DFT results

Calculations on CSn3 (P-4m2, tetragonal) with PET-OMat-S (machine-learned potential) yield an E_form of 0.59 eV atom⁻¹.
With PET-OMat-S (machine-learned potential), we obtain for Mn3Al (I4/mmm, tetragonal) ((001) biaxial strain, ε = -2%) a volume of 12.3 Å³/atom.
Calculations on LaScO3 (R-3c, rhombohedral) with LDA (VWN) yield a computed lowest direct band-gap energy E_dir of 3.986 eV. As measured, LaScO3 (Pnma) has a band gap of 6.0 eV (onset of optical conductivity).
Calculations on cubic LaTiO3 ((001) biaxial strain, ε = -2.4%) with WC yield an average DOS within approximately ±0.2 eV of the Fermi level of 0.370 states/eV per atom and an average in-plane stress (σxx + σyy)/2 (tensile > 0) of -10.59 GPa.